Computed values

| Crystal | Symmetry | System | Theory | Remark | Ionization energy [eV] | experiment |
|---|---|---|---|---|---|---|
| TiO2(B) | C2/m | (001) surface, 19.0 Å film | GGA-PBE | - | 6.91 | TiO2 (P42/mnm): ionisation energy = 7.36 eV (single crystal, (001) face, photoelectron spectroscopy) |
| wurtzite InSb | P63mc | (11-20) surface, 6.9 Å film | GGA-PBEsol | - | 4.96 | InSb (F-43m): ionisation energy = 4.8 eV (sum of gap and electron affinity) |
| Ge1 S2 Se4 Sn2 | - | 2D sheet | LDA | doubtful | 5.92 | - |
| LaYO3 | P-3m1 | (11-20) surface, 5.6 Å film | LDA | - | 4.09 | - |
| Pt1 S2 Se2 Sn1 | No. 6 | 2D sheet, 3-layer-thick film | vdW-DF-cx | doubtful | 6.05 | - |
| alpha-lithium aluminium oxide | - | (11-20) surface plane, 4.2 Å thin film | GGA-PBEsol | - | 5.31 | - |
| ScSbSe2Te | R3m | sheet, 2 layers | vdW-DF-cx | doubtful | 4.27 | - |
| R8 elemental silicon | - | (10-11) surface plane, 10.5-Å-thick slab passivated with hydrogen | LDA | - | 4.42 | - |